Simulation summary

- Ga3P2As (space group P3m1), -1.5% biaxial strain in the (0001) plane: PBEsol on HSE06 bands + spin-orbit coupling directionally averaged electron mobility at room temperature 238.2 cm²/(V s), directionally averaged electron mobility in the plane of the applied strain at room temperature 202.0 cm²/(V s), 300 K electron mobility, perpendicular to the plane of strain 310.7 cm²/(V s), hole mobility at room temperature averaged over x, y and z 518.6 cm²/(V s), average hole mobility in the strained plane at room temperature 717.7 cm²/(V s), p-type carrier mobility at room temperature, perpendicular to the plane of applied strain 120.5 cm²/(V s)
- InAl3Sb4 (space group P-43m): PBEsol on HSE06 bands + spin-orbit coupling directionally averaged electron mobility at room temperature 1488 cm²/(V s), hole mobility at room temperature averaged over x, y and z 405.1 cm²/(V s)
- MgGaAlO4 (space group R3m): PBEsol on HSE06 bands + spin-orbit coupling directionally averaged electron mobility at room temperature 170.5 cm²/(V s), basal-plane electron mobility at room temperature 181.8 cm²/(V s), electron mobility along the c axis at room temperature 148.1 cm²/(V s)
- zincblende ZnTe, +1.2% uniaxial strain along [110]: PBEsol on HSE06 bands + spin-orbit coupling directionally averaged electron mobility at room temperature 1223 cm²/(V s), μe along the stress axis at room temperature 1235 cm²/(V s), electron mobility μe at room temperature averaged over directions normal to the stress axis 1217 cm²/(V s), hole mobility at room temperature averaged over x, y and z 161.6 cm²/(V s), longitudinal hole mobility μh (along the stress, T = 300 K) 112.0 cm²/(V s), mean hole mobility transverse to the applied stress at room temperature 186.3 cm²/(V s) [experimental value: ZnTe (F-43m): hole mobility = 0.01 m²/(V s), or 100 cm²/(V s) (300 K, p-type); unstrained ZnTe (F-43m): electron mobility = 340 cm²/(V s) (298 K)]
- WSTe (space group R3m), -0.5% biaxial strain in the (0001) plane: PBEsol on HSE06 bands + spin-orbit coupling directionally averaged electron mobility at room temperature 339.8 cm²/(V s), directionally averaged electron mobility in the plane of the applied strain at room temperature 364.0 cm²/(V s), 300 K electron mobility, perpendicular to the plane of strain 291.3 cm²/(V s), hole mobility at room temperature averaged over x, y and z 157.7 cm²/(V s), average hole mobility in the strained plane at room temperature 191.7 cm²/(V s), p-type carrier mobility at room temperature, perpendicular to the plane of applied strain 89.64 cm²/(V s)
- HfSnS4 (space group P-3m1), +0.5% biaxial strain in the (0001) plane: PBEsol on HSE06 bands + spin-orbit coupling directionally averaged electron mobility at room temperature 53.73 cm²/(V s), directionally averaged electron mobility in the plane of the applied strain at room temperature 63.16 cm²/(V s), 300 K electron mobility, perpendicular to the plane of strain 34.88 cm²/(V s), hole mobility at room temperature averaged over x, y and z 15.03 cm²/(V s), average hole mobility in the strained plane at room temperature 8.001 cm²/(V s)
- Sc3GaN4 (space group C2/m): PBEsol on HSE06 bands + spin-orbit coupling directionally averaged electron mobility at room temperature 369.7 cm²/(V s), hole mobility at room temperature averaged over x, y and z 136.4 cm²/(V s)
- CdZnSSe (space group R3m): PBEsol on HSE06 bands + spin-orbit coupling directionally averaged electron mobility at room temperature 480.3 cm²/(V s), basal-plane electron mobility at room temperature 467.5 cm²/(V s), electron mobility along the c axis at room temperature 505.9 cm²/(V s), μe along the stress axis at room temperature 505.9 cm²/(V s), electron mobility μe at room temperature averaged over directions normal to the stress axis 467.5 cm²/(V s), hole mobility at room temperature averaged over x, y and z 60.99 cm²/(V s)
- Al2PSb (space group P-4m2), -1% biaxial strain in the (110) plane: PBEsol on HSE06 bands + spin-orbit coupling directionally averaged electron mobility at room temperature 843.0 cm²/(V s), directionally averaged electron mobility in the plane of the applied strain at room temperature 847.5 cm²/(V s), 300 K electron mobility, perpendicular to the plane of strain 834.0 cm²/(V s), hole mobility at room temperature averaged over x, y and z 729.9 cm²/(V s), p-type carrier mobility at room temperature, perpendicular to the plane of applied strain 788.9 cm²/(V s)
- Al4AsP3 (space group Amm2): PBEsol on HSE06 bands + spin-orbit coupling directionally averaged electron mobility at room temperature 647.9 cm²/(V s), hole mobility at room temperature averaged over x, y and z 165.4 cm²/(V s)
- MgZnO2 (space group R-3m), -0.8% uniaxial strain along [0001]: PBEsol on HSE06 bands + spin-orbit coupling directionally averaged electron mobility at room temperature 221.5 cm²/(V s), μe along the stress axis at room temperature 217.8 cm²/(V s), electron mobility μe at room temperature averaged over directions normal to the stress axis 223.3 cm²/(V s)
- SrPtH4 (space group Immm): PBEsol on HSE06 bands + spin-orbit coupling directionally averaged electron mobility at room temperature 81.89 cm²/(V s)
- rocksalt MgSe (space group Fm-3m): PBEsol on HSE06 bands + spin-orbit coupling directionally averaged electron mobility at room temperature 140.9 cm²/(V s), directionally averaged electron mobility in the plane of the applied strain at room temperature 140.9 cm²/(V s), 300 K electron mobility, perpendicular to the plane of strain 140.9 cm²/(V s), hole mobility at room temperature averaged over x, y and z 22.71 cm²/(V s), average hole mobility in the strained plane at room temperature 22.71 cm²/(V s), p-type carrier mobility at room temperature, perpendicular to the plane of applied strain 22.71 cm²/(V s)
- ScAuO2 (space group R-3m): PBEsol on HSE06 bands + spin-orbit coupling directionally averaged electron mobility at room temperature 117.0 cm²/(V s), basal-plane electron mobility at room temperature 145.5 cm²/(V s), electron mobility along the c axis at room temperature 59.98 cm²/(V s), hole mobility at room temperature averaged over x, y and z 87.38 cm²/(V s), hole mobility perpendicular to the c axis at room temperature 113.3 cm²/(V s), 300 K hole mobility along the crystallographic c axis 35.62 cm²/(V s)
- LiZn2GaS4 (space group I-42m): PBEsol on HSE06 bands + spin-orbit coupling directionally averaged electron mobility at room temperature 291.8 cm²/(V s), basal-plane electron mobility at room temperature 296.6 cm²/(V s), electron mobility along the c axis at room temperature 282.2 cm²/(V s), hole mobility at room temperature averaged over x, y and z 34.40 cm²/(V s), hole mobility perpendicular to the c axis at room temperature 32.95 cm²/(V s), 300 K hole mobility along the crystallographic c axis 37.29 cm²/(V s)
- SiTe (space group Cmc2_1): PBEsol on HSE06 bands + spin-orbit coupling directionally averaged electron mobility at room temperature 349.5 cm²/(V s), directionally averaged electron mobility in the plane of the applied strain at room temperature 355.2 cm²/(V s), 300 K electron mobility, perpendicular to the plane of strain 338.0 cm²/(V s), hole mobility at room temperature averaged over x, y and z 26.70 cm²/(V s), average hole mobility in the strained plane at room temperature 28.82 cm²/(V s), p-type carrier mobility at room temperature, perpendicular to the plane of applied strain 22.45 cm²/(V s)